{"compound": "alacranite (As8S9)", "system": "germanium on the arsenic site (Ge_As)", "method": "r2SCAN+rVV10, against HSE06's band edges", "energy separation between the deepest defect level and the nearest band edge [eV]": 0.89, "donor CTL below the CB minimum [eV]": 2.06, "dopant acceptor ionisation energy from the valence-band edge [eV]": 0.89}
{"compound": "orthorhombic Al8BeIn8O32Zn7", "space_group": "Fmm2, no. 42", "system": "(102)-oriented surface", "method": "r2SCAN", "E_surf [J/m^2]": 1.4}
{"compound": "hexagonal HoIrSn", "space_group": "P-62m, no. 189", "method": "r2SCAN", "transport spin polarization (negative if minority spins dominate) [%]": 0.00, "smallest principal value of the plasma frequency tensor [eV]": 2.89, "maximum plasma frequency over all directions [eV]": 4.28, "ρλ [10⁻¹⁶ Ω m²]": 18.3, "ρ × λ (best axis) [10⁻¹⁶ Ω m²]": 11.5, "ρ0λ along the worst transport axis [10⁻¹⁶ Ω m²]": 26.1}
{"compound": "Sr2NiH5", "space_group": "I4mm", "method": "r2SCAN+rVV10", "incompressibility [GPa]": 48}
{"compound": "rhombohedral Au4BiP10", "space_group": "R3m, no. 160", "method": "r2SCAN", "shear elastic modulus [GPa]": 43, "modulus of elasticity in tension [GPa]": 111}
{"compound": "hexagonal CoGaZr", "space_group": "P-62m, no. 189", "system": "(10-11)-oriented surface", "method": "r2SCAN", "E_surf [J/m^2]": 2.0}
{"compound": "C15 ZrCo2", "space_group": "Fd-3m", "method": "r2SCAN", "largest local moment [Bohr magnetons]": 1.39, "saturation magnetization [T]": 0.56, "magnitude of the spin polarisation of the Fermi-level density of states [%]": 33, "E(lowest non-FM order) − E(FM) [meV per magnetic atom]": 47}
{"compound": "orthorhombic B2Ni5O10Zr", "space_group": "Pmc2_1, no. 26", "method": "r2SCAN+U+rVV10", "shear elastic modulus [GPa]": 71, "modulus of elasticity in tension [GPa]": 187}
{"compound": "rhombohedral AlGeSe", "space_group": "R-3m, no. 166", "method": "vdW-DF-cx", "magnetic moment [μ_B/atom]": 0.0}
{"compound": "Zr5N6", "space_group": "C2/m", "system": "(131) surface", "method": "LDA", "vacuum work function [eV]": 3.1}
{"compound": "orthorhombic AlSbTe", "space_group": "Pnma, no. 62", "method": "derived from a search for surface states (r2SCAN+rVV10)", "remark": "may differ on a face or cut of like energy", "surface-to-bulk band gap ratio (semilocal DFT) [%]": 42}
{"compound": "Ni2GaSbO6", "space_group": "R3", "system": "neutral O vacancy, O-rich", "method": "r2SCAN", "ΔEf [eV]": 3.5}
{"compound": "IrPt5", "space_group": "C2/m", "method": "r2SCAN", "energy of hydrogen adsorption with the regularized-restored SCAN (r²SCAN) functional [eV]": -0.74, "energy of adsorption of CO (r²SCAN meta-GGA) [eV]": -2.567, "r2SCAN adsorption energy of H relative to that of CO [eV]": 1.82}
{"compound": "SnIrSe", "space_group": "P21/c", "method": "r2SCAN", "magnetic moment [μ_B/atom]": 0.0}
{"compound": "wurtzite ZnO", "space_group": "P63mc", "system": "(11-20) surface, slab: large", "method": "the study of adsorption in HSE06+D4 (starting from r2SCAN's structures)", "HSE06-D4 adsorption energy of CO [eV]": -0.52}
{"compound": "tetragonal F4OW", "space_group": "I4, no. 79", "method": "r2SCAN+rVV10", "atomic volume [Å³/atom]": 13, "expt.": "F4OW (C2/m): volume 14.86 Å³/atom (diffraction)"}